SrYCuFeO5 in P4/nmm | r2SCAN+U | compression modulus: 142 GPa
Nb3MoN4 in P-6m2 | r2SCAN | compression modulus: 342 GPa
SrGe2 (strontium digermanide) in P6_3/mmc | r2SCAN+rVV10 | compression modulus: 52 GPa
LiMnC in P4/nmm | r2SCAN | compression modulus: 92 GPa
La2O3 (lanthanum(III) oxide) in R-3c | r2SCAN | compression modulus: 106 GPa [experimental value: La2O3 (P-3m1): bulk modulus 113 GPa (powder, high-pressure equation of state)]
LiSr2HgSnBi in P3m1 | r2SCAN | compression modulus: 35 GPa
LaCuO3 in R-3c | r2SCAN | compression modulus: 176 GPa
MoMnC in Pmn2_1 | r2SCAN | compression modulus: 199 GPa
Cu3Si4O10(OH)2 in P-1 | r2SCAN+U+rVV10 | compression modulus: 54 GPa
Mn3PdF8 in P2 | r2SCAN+U | compression modulus: 88 GPa
antiperovskite Ca3SnO | r2SCAN | compression modulus: 60 GPa
CaCu4O6 in P-1 | r2SCAN+U+rVV10 | compression modulus: 78 GPa